Task: estimate the DFT (PBEsol) result for Ga substituting for Co in CoNiSi4 (R-3m) (1 in 4).
Answer: lattice constant a 3.828 Å, lattice constant c 18.81 Å, mean distance from the doped site to its 8 nearest neighbours 2.480 Å and change in volume per atom 4.790 %

Q: What does DFT (PBEsol) give for a B dopant on a Si site in CuGa₂SiN₄ (P6̄m2, no. 187) (1 out of 4)?
A: The lattice constant a is 3.172 Å, the lattice constant c is 9.441 Å, the mean distance from the doped site to its 5 nearest neighbours is 2.056 Å and the change in volume per atom is -0.088 %.

Task: estimate the DFT (PBEsol) result for Sc2InGaO6 (R3).
Answer: lattice constant a 5.293 Å and lattice constant c 13.98 Å

Task: estimate the DFT (PBEsol) result for wurtzite SiC.
Answer: lattice constant a 3.078 Å, lattice constant c 5.051 Å, density 3.214 g/cm³, mean distance to the nearest neighbour 1.884 Å and shortest distance between two atoms other than H 1.884 Å
In the lab, it shows a = 3.076, c = 5.048 Å (wurtzite, 298 K) and a density of 3.2 g/cm³ (2H wurtzite, single crystal, X-ray density, X-ray diffraction).

Task: estimate the DFT (PBEsol) result for S (Pm-3m).
Answer: lattice constant a 2.538 Å, density 3.256 g/cm³, mean distance to the nearest neighbour 2.538 Å and shortest distance between two atoms 2.538 Å
When S (octahedral (orthorhombic), Fddd) is measured, the density is 2.07 g/cm³ (273 K).

Task: estimate the DFT (PBEsol) result for a Si dopant on a Ga site in InGaAl₂N₄ (P3m1, no. 156) (1 out of 4).
Answer: lattice constant a 3.209 Å, lattice constant c 10.61 Å, mean distance from the doped site to its 4 nearest neighbours 1.803 Å and change in volume per atom -0.556 %

Q: What does DFT (PBEsol) give for CaAgCoAs₂ (I4̄m2, no. 119) (remark: not the ground state)?
A: The lattice constant a is 4.142 Å, the lattice constant c is 10.60 Å, the density is 6.513 g/cm³, the mean distance to the nearest neighbour is 2.627 Å and the shortest distance between two atoms is 2.485 Å.

Task: estimate the DFT (PBE) result for B substituting for Be in BeBr2 (P3121) (1 in 9).
Answer: lattice constant a 6.219 Å, lattice constant c 7.120 Å, mean distance from the doped site to its 4 nearest neighbours 2.308 Å and change in volume per atom 1.512 %

Task: estimate the DFT (PBE) result for a Cl dopant on an O site (site 3 of 3) in Ta₂O₅ (Cmmm, no. 65) (1 out of 20).
Answer: lattice constant a 3.894 Å, lattice constant b 13.54 Å, lattice constant c 3.865 Å, mean distance from the doped site to its 2 nearest neighbours 2.476 Å and change in volume per atom 2.985 %

Task: estimate the DFT (PBE) result for a nanosheet of HfSTe.
Answer: lattice constant a 3.799 Å and height between the outermost atoms 3.196 Å

Task: estimate the DFT (PBEsol) result for a nanosheet of Pb₃SiC₂.
Answer: lattice constant a 3.349 Å and height between the outermost atoms 8.928 Å

Task: estimate the DFT (PBEsol) result for ThAu (Cmcm, no. 63) (at a (001) biaxial strain of +1.5%).
Answer: lattice constant a 3.839 Å, lattice constant b 11.88 Å and lattice constant c 4.454 Å

Task: estimate the DFT (PBE) result for CsCl-type CsH (Pm-3m).
Answer: lattice constant a 3.850 Å
When CsH (Pm-3m) is measured, a = 3.82 Å (powder, 100 K).

Q: What does DFT (LDA) give for Sb substituting for Mg (4-fold site) in Mg2PtO4 (Imma) (1 in 8)?
A: The lattice constant a is 6.008 Å, the lattice constant b is 6.167 Å, the lattice constant c is 8.482 Å, the mean distance from the doped site to its 4 nearest neighbours is 2.101 Å and the change in volume per atom is 4.288 %.

Task: estimate the DFT (PBEsol) result for MgSnN₂ (R3m, no. 160).
Answer: lattice constant a 3.401 Å, lattice constant c 16.81 Å, density 5.061 g/cm³, mean distance to the nearest neighbour 2.043 Å and shortest distance between two atoms 1.988 Å

Q: What does DFT (PBEsol) give for diamond cubic Si (Fd-3m)?
A: The lattice constant a is 5.437 Å.
When it is measured, a = 5.43 Å (diamond, 300 K).